Calculated properties

Q: What does DFT-PBEsol give for monoclinic V6CN5 in P2/m (+1% biaxial strain in the (001) plane)?
A: The calculated band gap is 0.0 eV.

Q: What does DFT-PBE give for M-YTaO4 in C2/c?
A: The calculated band gap is 4.0 eV.
In experiments on YTaO4 (C2/c), the optical gap is 5.0 eV (single crystal, absorption edge from Tauc plots of polarized transmittance).

Task: estimate the WC result for trigonal GaAlBAs3 in P3m1 (+0.8% biaxial strain in the (0001) plane) (remark: doubtful: the gap is so narrow that the bands may be crossed or inverted).
Answer: calculated band gap 0.1 eV

Task: estimate the DFT-PBE result for tetragonal AlPO4 in P-421m.
Answer: calculated band gap 3.7 eV
Measurements on AlPO4 (phase not stated) find an optical gap of 8.1 eV.

Q: What does PBE0 give for tetragonal RbK2Mn2F7 in I4/mmm (+0.5% biaxial strain in the (001) plane) (remark: not the ground state)?
A: The calculated band gap is 4.9 eV.

Task: estimate the PBE+D3(BJ) result for rhombohedral ordered AlP0.25As0.25Sb0.5 in R3m.
Answer: calculated band gap 0.6 eV

Q: What does DFT (LDA) give for InGaSe2Te in R3m (at 3 GPa)?
A: The calculated band gap is 0.0 eV.

Q: What does DFT-PBEsol give for tetragonal Pb2HfSnO6 in I4mm (at 2 GPa)?
A: The calculated band gap is 2.3 eV.

Q: What does DFT-PBEsol give for AgTaO3 in Pm-3m (+4.5% biaxial strain in the (001) plane, other dimensions held)?
A: The calculated band gap is 1.4 eV.

Task: estimate the GW (G₀W₀@PBE) result for HfGeO4 in I-4m2 (on the lattice of HfSiO4).
Answer: calculated band gap 6.1 eV

Q: What does DFT (r2SCAN) give for orthorhombic Zn7S6Se in Imm2?
A: The calculated band gap is 2.4 eV.

Task: estimate the revPBE+D3(BJ) result for MgZnO2 in P3m1 (+3% biaxial strain in the (11-20) plane, other dimensions held).
Answer: calculated band gap 1.7 eV
Measurements on Mg0.5Zn0.5O (alloy) find a band gap of 4.5 eV (film).

Q: What does DFT (r2SCAN) give for cubic PtAl2 in Fm-3m (on the lattice of PtIn2)?
A: The calculated band gap is 0.0 eV.

Q: What does DFT-PBE give for Lu2CdS4 in Fd-3m?
A: The calculated band gap is 0.9 eV.
Measurements on it find a band gap of 2.5 eV (powder, 300 K, optical).

Task: estimate the SCAN result for orthorhombic Hf2N2O in Cmc21.
Answer: calculated band gap 3.7 eV

Q: What does GW (G₀W₀@PBE) give for rocksalt RbBr in Fm-3m (at 0.5 GPa)?
A: The calculated band gap is 6.7 eV.
When RbBr (Fm-3m) at ambient pressure is measured, the optical gap is 6.6 eV (lowest absorption peak).

Task: estimate the vdW-DF2 result for tetragonal ordered CoSi0.5Ge0.5 in P4/mmm (-1% uniaxial strain along [110]).
Answer: calculated band gap 0.0 eV

Task: estimate the PBE0 result for cubic antiperovskite Ba3NSb in Pm-3m.
Answer: calculated band gap 1.3 eV

Q: What does DFT (LDA) give for high tridymite (SiO2)?
A: The calculated band gap is 5.3 eV.
Measurements on SiO2 (phase not stated) find a band gap of 9.0 eV (300 K).

Task: estimate the GW (G₀W₀@PBEsol) result for cubic perovskite SrTiO3 (on the lattice of BaTiO3).
Answer: calculated band gap 3.1 eV
Experimentally, unstrained SrTiO3 (Pm-3m) has a band gap of 3.2 eV (powder, photoelectrochemical photocurrent spectrum).

Q: What does DFT-PBE give for FeCo4 in I4/mmm (+2% uniaxial strain along [100])?
A: The calculated band gap is 0.0 eV.

Q: What does PBE+D3 give for 4H-ZnS in P63mc (started as P63mc (form 1))?
A: The calculated band gap is 2.2 eV.
In experiments on it, the band gap is 3.85 eV (4H).

Q: What does HSE06@PBE give for tetragonal Cd2MgMoO6 in I4/m (on the lattice of Sr2MgMoO6)?
A: The calculated band gap is 2.7 eV.

Q: What does GFN1-xTB (tight binding) give for trigonal ZrSe2 in P-3m1 (remark: doubtful: it relaxed to a cell whose proportions differ from the given one's by over 8%)?
A: The calculated band gap is 0.0 eV.
Experiment gives it a band gap of 1.2 eV.